aplowite (CoSO4·4H2O): calculated and measured properties

Density. Calculations give 2.48 g/cm³ with r2SCAN+U+rVV10. Experiment gives 2.33 g/cm³ (aplowite).

Volume. Calculations give 8.46 Å³/atom with r2SCAN+U+rVV10. Experiment gives 8.87 Å³/atom (diffraction).